Simulation summary

DFT-PBE run on LiCoF4 (space group P21/c), -2% uniaxial strain along [100] (remark: not the ground state) finished: a = 5.419 angstrom, lattice parameter b = 4.826 angstrom, lattice constant c = 5.607 angstrom, ρ_calc = 3.505 g/cm³, mean distance to the closest neighbouring atom = 1.921 angstrom, shortest center-to-vertex distance in the F coordination polyhedron = 1.837 angstrom [measured: LiCoF4 (P21/c): a = 5.435, b = 4.653, c = 5.539 Å (170 K, neutron powder diffraction, on the paper's own axes)]
MACE-MPA-0 (machine-learned potential) run on NaCl-type lutetium bismuthide, +1.6% [111] uniaxial strain, lateral dimensions fixed (remark: without LO-TO splitting) finished: highest phonon wavenumber at q = 0 (without LO–TO splitting) = 111 1/cm